Calculated properties

Compound	Space group	Case	Functional	Mean atomic volume [A^3/atom]	experiment
Mn2AlB2 MAB phase	-	-1.2% equibiaxial strain in (100)	optPBE-vdW	9	unstrained Mn2AlB2 (Cmmm): volume 9.35 Å³/atom (diffraction)
triclinic Cs2CdPbO4	P1, No. 1	-	r²SCAN	18	-
delafossite CuGaO2	-	+0.75% strain applied along the [11-20] axis	r²SCAN	11	unstrained CuGaO2 (R-3m): volume 11.32 Å³/atom (diffraction)
orthorhombic InGa3PSb3	Amm2, No. 38	-	PET-MAD-S 1.6 (machine-learned potential)	28	-